Calculated properties

At the DFT-PBE level, C14 Laves phase Fe2Ti shows a volume per atom of 13 Å³ per atom. As measured, Fe2Ti (P63/mmc) has a volume of 13.00 Å³/atom (diffraction).
At the DFT-PBE level, orthorhombic BaO3Ti in #38 (-1.6% biaxial strain in the (001) plane) shows a volume per atom of 13 Å³ per atom. When unstrained BaO3Ti (Amm2) is measured, the volume is 12.87 Å³/atom (diffraction).
At the MACE-MPA-0 (machine-learned potential) level, Cs2PdI6 in Fm-3m (+1% uniaxial strain along [110]) shows a volume per atom of 45 Å³ per atom.
At the WC level, trigonal Cd4SSeTe2 in #156 (-1.5% biaxial strain in the (0001) plane) shows a volume per atom of 30 Å³ per atom.
According to PBE+U, tetragonal EuPr4Tl2Zn in #140 has a volume per atom of 31 Å³ per atom.
At the DFT-PBE level, bcc Nb shows a volume per atom of 18 Å³ per atom. When Nb (Im-3m) is measured, the volume is 17.98 Å³/atom (diffraction).
At the DFT-PBEsol level, monoclinic GeIn2O7Si in #8 shows a volume per atom of 12 Å³ per atom.
At the SevenNet-l3i5 (machine-learned potential) level, orthorhombic GeLi2O3 in #36 shows a volume per atom of 11 Å³ per atom. Experiment gives it a volume of 10.66 Å³/atom (diffraction).
At the WC level, velikite (Cu2HgS4Sn) shows a volume per atom of 21 Å³ per atom.
At the SevenNet-0 (machine-learned potential) level, monoclinic STeZn2 in #8 shows a volume per atom of 25 Å³ per atom.
According to PET-MAD-S 1.6 (machine-learned potential), orthorhombic AlGaNSb in #25 has a volume per atom of 18 Å³ per atom.
According to DFT-PBEsol, trigonal BCNb4S2 in #164 has a volume per atom of 14 Å³ per atom.
At the MACE-MPA-0 (machine-learned potential) level, tetragonal HfTe8W in #89 (-0.75% biaxial strain in the (001) plane) shows a volume per atom of 30 Å³ per atom.
According to DFT-r2SCAN, rhombohedral Al5As3P2 in #160 (+1% biaxial strain in the (0001) plane) has a volume per atom of 22 Å³ per atom.
At the MACE-MPA-0 (machine-learned potential) level, orthorhombic FeNiPdPt in #47 (+2% biaxial strain in the (001) plane) shows a volume per atom of 14 Å³ per atom.
At the SevenNet-l3i5 (machine-learned potential) level, cubic MgO4Ti2 in #227 (at 5 GPa) shows a volume per atom of 11 Å³ per atom.
At the PET-OMAD-S (machine-learned potential) level, trigonal HfMoN2 in #164 shows a volume per atom of 11 Å³ per atom.
At the RPBE level, rhombohedral AlLaO3 in #167 shows a volume per atom of 11 Å³ per atom. In experiments on it, the volume is 10.85 Å³/atom (diffraction).
At the MACE-MPA-0 (machine-learned potential) level, MoNbCN in R3m shows a volume per atom of 11 Å³ per atom.
At the DFT-r2SCAN level, tetragonal MoO9W2 in #123 (at 2 GPa) shows a volume per atom of 14 Å³ per atom.
At the DFT-PBE level, tetragonal NbO6RuSr2 in #123 shows a volume per atom of 13 Å³ per atom.
At the r2SCAN+D4 level, orthorhombic HgSb in #61 shows a volume per atom of 30 Å³ per atom.
According to PET-OMat-S (machine-learned potential), tetragonal CaCrO4 in #141 (-0.75% biaxial strain in the (001) plane) has a volume per atom of 14 Å³ per atom. Experiment gives unstrained CaCrO4 (I41/amd) a volume of 13.89 Å³/atom (diffraction).
According to DFT-PBEsol, rhombohedral CNTiV in #160 (-2% uniaxial strain along [1-100]) has a volume per atom of 9 Å³ per atom.